[r2SCAN+rVV10] hexagonal ThPa3Sb5 [P63/mcm]: crystal density = 10.31 g cm⁻³, energy relative to the most stable decomposition products = 87 meV per atom, cohesive energy = 5.22 eV per atom, DOS(EF) = 0.68 per eV per atom
[PBE] cubic TmRhTe [F-43m]: V/N = 22.6 Å3/atom
[r2SCAN] orthorhombic ScNiSi [Pnma]: bulk modulus B0 = 143 GPa
[r2SCAN] monoclinic CsY5CoI8 [P2/m]: formation energy = -1.34 eV per atom
[PBEsol, harmonic] trigonal Tl2Cd3Te4 [P-3m1], element: Tl: Tl RMS thermal displacement per Cartesian direction at 298 K from PBEsol = 0.187 Å
[r2SCAN] CaRu4O8 [I4/m]: net magnetization = 0.10 μB per atom
[PBE0] trigonal rubidium hexafluorozirconate [P-3m1]: V/N = 18.1 Å3/atom [measured: volume 17.60 Å³/atom (diffraction)]
[r2SCAN+rVV10] hexagonal WBe2C2 [P63/mmc]: V/N = 8.1 Å3/atom
[r2SCAN+U] trigonal RbVMoCl6 [P3m1]: formation energy = -1.60 eV per atom
[r2SCAN] tetragonal MgNi4As2 [P42/mnm]: formation energy = -0.32 eV per atom
[r2SCAN] tetragonal Mn3FeIr6 [I4/mmm]: net magnetization = 0.00 μB per atom
[r2SCANh] trigonal Sr3CaSb2O9 [P-3m1]: V/N = 13.7 Å3/atom
[r2SCAN] orthorhombic HfIrB [Pnma]: formation energy = -0.85 eV per atom
[r2SCAN+rVV10] greenockite (cadmium monosulfide): V/N = 25.0 Å3/atom [measured: volume 25.12 Å³/atom (diffraction)]
[r2SCAN] 9R-barium ruthenium trioxide: crystal density = 6.88 g cm⁻³, energy relative to the most stable decomposition products = 6 meV per atom, cohesive energy = 5.41 eV per atom
[r2SCAN] monoclinic K2SnSi [C2/c]: net magnetization = 0.00 μB per atom